Calculated properties

[r2SCAN meta-GGA] Zr5Ir3B in P63/mcm, no spin: enthalpy of formation = -0.74 eV per atom
[vdW-DF-cx] monoclinic Sn4TeSe3 in Pm, No. 6: V/N = 27.6 Å^3/atom
[HSE06, with the vacuum from r2SCAN+rVV10] trigonal KLiBi2O6 (0001) surface in P-31m, No. 162: IP_HSE06 = 5.76 eV, depth of the HSE06 conduction band edge below the vacuum level at the most stable surface = 2.51 eV
[r2SCAN meta-GGA] hexagonal Rh6BeSn5B in P-62m, No. 189: enthalpy of formation = -0.52 eV per atom
[r2SCAN meta-GGA] tetragonal TiRh2Cu in P4/mmm, No. 123: V/N = 13.4 Å^3/atom
[LDA] +2.5% strained C-terminated 3C-SiC(111) surface functionalized with ⅔ CN and ⅓ P (remark: counted from the hydrogen-terminated face): change in surface stress = -5.25 N/m
[r2SCAN meta-GGA] Ra2ZnMoO6 in Fm-3m: net magnetic moment μ = 0.00 μ_B/atom
[DFT (PBE)] Sc2MgGa2 in P4/mbm: mass per unit volume = 4.18 g cm⁻³, energy above the convex hull of competing phases = -17 meV atom⁻¹, cohesive energy per atom = 3.51 eV per atom, electronic density of states at the Fermi level N(E_F) = 0.75 per eV per atom
[r2SCAN+rVV10] Sc2O2Se in I4/mmm: enthalpy of formation = -3.21 eV per atom
[r2SCAN meta-GGA] SrAl2SiC3 in P42/mmc: mass per unit volume = 3.79 g cm⁻³, energy above the convex hull of competing phases = 133 meV atom⁻¹, cohesive energy per atom = 5.35 eV per atom
[r2SCAN meta-GGA] scheelite-type PbMoO4: enthalpy of formation = -1.97 eV per atom [expt.: formation enthalpy = -1051.9 kJ/mol (wulfenite, 298.15 K)]
[r2SCAN] CuGaS2 with Zn impurities at 10^18 cm⁻³, obtained under growth conditions of T = 900 °C, anion share 1 and Cu share 1 (remark: in holes, at the solubility limit): log10 of the doping limit in cm⁻³ = 21.18
[r2SCAN meta-GGA] orthorhombic BaSn in Cmcm, No. 63: V/N = 40.0 Å^3/atom [expt.: volume = 38.53 Å³/atom (diffraction)]
[r2SCAN+rVV10] epsilon-Au3In (001) surface: electron work function = 4.91 eV
[PBEsol] Si supercell with 1 Si removed and 1 As and 1 B inserted (q = +1, structure 334813): ΔE vs. initial structure = -0.09 eV
[rev-vdW-DF2] TlAl2PS2 in P-4m2: mass per unit volume = 4.36 g cm⁻³, energy above the convex hull of competing phases = 51 meV atom⁻¹